Simulation summary

Cd2ZnSTe2 in Imm2, -2% biaxial strain in the (001) plane | LDA | unit-cell edge length a 4.149 Å | lattice constant b 4.208 Å | lattice parameter c 18.55 Å | ρ$_{calc}$ 5.921 g/cm³ | average distance from each atom to its closest neighbor 2.546 Å | shortest bond length from Cd to its first coordination sphere 2.516 Å
SrCo2Ge2O7 in Pmn21 | PBE+U | unit-cell edge length a 13.45 Å | lattice constant b 5.156 Å | lattice parameter c 5.073 Å
AlInO$_{3}$ in Cm, #8, (010) plane strained biaxially by +1% | PBE | unit-cell edge length a 12.43 Å | lattice constant b 3.164 Å | lattice parameter c 6.028 Å | ρ$_{calc}$ 5.356 g/cm³ | average distance from each atom to its closest neighbor 1.919 Å | shortest bond length from O to its first coordination sphere 1.812 Å
NiPtSi in F$\bar{4}$3m, #216 | PBEsol | unit-cell edge length a 5.478 Å | ρ$_{calc}$ 11.39 g/cm³ | average distance from each atom to its closest neighbor 2.372 Å | shortest bond length from Si to its first coordination sphere 2.372 Å | longest Si–X distance (X = first-shell neighbor) 2.372 Å
ordered Sn$_{0.25}$Si$_{0.75}$ in R3m, #160, (0001) plane strained biaxially by +1.5% | PBEsol | unit-cell edge length a 4.095 Å | lattice parameter c 39.42 Å | ρ$_{calc}$ 3.532 g/cm³ | average distance from each atom to its closest neighbor 2.438 Å | shortest bond length from Sn to its first coordination sphere 2.546 Å | longest Sn–X distance (X = first-shell neighbor) 2.599 Å
ordered Ge$_{0.75}$Si$_{0.25}$O$_{2}$ in P2/m, #10, -0.8% uniaxial strain parallel to [001] | PBE | unit-cell edge length a 4.432 Å | lattice constant b 2.858 Å | lattice parameter c 8.789 Å | ρ$_{calc}$ 5.577 g/cm³ | average distance from each atom to its closest neighbor 1.853 Å | shortest bond length from Ge to its first coordination sphere 1.875 Å
hexagonal close-packed Y | PBEsol | unit-cell edge length a 3.593 Å | lattice parameter c 5.592 Å | ρ$_{calc}$ 4.722 g/cm³ | average distance from each atom to its closest neighbor 3.482 Å | shortest bond length from Y to its first coordination sphere 3.482 Å | longest Y–X distance (X = first-shell neighbor) 3.593 Å [experiment: a = 3.636, c = 5.761 Å (hcp), density 4.472 g/cm³ (hcp)]
monoclinic LaO$_{4}$Ta, -1.5% uniaxial strain parallel to [100] | PBEsol | unit-cell edge length a 7.513 Å | lattice constant b 5.550 Å | lattice parameter c 7.800 Å | ρ$_{calc}$ 7.979 g/cm³ | average distance from each atom to its closest neighbor 2.025 Å | shortest bond length from O to its first coordination sphere 1.919 Å [experiment: LaO4Ta (monoclinic P21/c): a = 7.701, b = 5.561 Å (ceramic, powder XRD, on the paper's own axes)]
CdCu$_{2}$Se$_{4}$Si in I$\bar{4}$, #82, +1% uniaxial strain parallel to [001] | PBEsol | unit-cell edge length a 5.585 Å | lattice parameter c 11.35 Å | ρ$_{calc}$ 5.471 g/cm³ | average distance from each atom to its closest neighbor 2.380 Å | shortest bond length from Cu to its first coordination sphere 2.386 Å | longest Cu–X distance (X = first-shell neighbor) 2.421 Å
Cd2Hg2ZnTe5 in R3m | r2SCAN | unit-cell edge length a 4.577 Å | lattice parameter c 56.23 Å | ρ$_{calc}$ 6.492 g/cm³ | average distance from each atom to its closest neighbor 2.785 Å
hcp Co in P6$_{3}$/mmc, #194 | PBEsol | unit-cell edge length a 2.453 Å | lattice parameter c 3.963 Å | ρ$_{calc}$ 9.476 g/cm³ | average distance from each atom to its closest neighbor 2.435 Å | shortest bond length from Co to its first coordination sphere 2.435 Å | longest Co–X distance (X = first-shell neighbor) 2.453 Å [experiment: a = 2.51, c = 4.09 Å, density 8.86 g/cm³ (hexagonal, single crystal, 298 K)]
Co$_{2}$O$_{9}$Te$_{2}$ in Fdd2, #43 | PBE+U | unit-cell edge length a 6.198 Å | lattice constant b 24.91 Å | lattice parameter c 7.922 Å
AlBN$_{2}$ in P$\bar{4}$m2, #115, (001) plane strained biaxially by -1% | PBEsol | unit-cell edge length a 2.769 Å | lattice parameter c 4.162 Å | ρ$_{calc}$ 3.425 g/cm³ | average distance from each atom to its closest neighbor 1.685 Å | shortest bond length from B to its first coordination sphere 1.632 Å | longest B–X distance (X = first-shell neighbor) 1.632 Å
In3Al4P3As4 in R3m, +1.6% uniaxial strain along [0001] | PBEsol | unit-cell edge length a 4.054 Å | lattice parameter c 71.08 Å | ρ$_{calc}$ 4.160 g/cm³ | average distance from each atom to its closest neighbor 2.467 Å | shortest bond length from P to its first coordination sphere 2.372 Å | longest P–X distance (X = first-shell neighbor) 2.573 Å
LaYSc2O6 in P-3m1 | PBE | unit-cell edge length a 3.677 Å | lattice parameter c 12.40 Å | ρ$_{calc}$ 4.732 g/cm³ | average distance from each atom to its closest neighbor 2.129 Å
Ir2RhNiAl4 in P4mm | PBE | unit-cell edge length a 2.985 Å | lattice parameter c 11.93 Å | ρ$_{calc}$ 10.21 g/cm³ | average distance from each atom to its closest neighbor 2.570 Å | shortest bond length from Ir to its first coordination sphere 2.606 Å | longest Ir–X distance (X = first-shell neighbor) 3.067 Å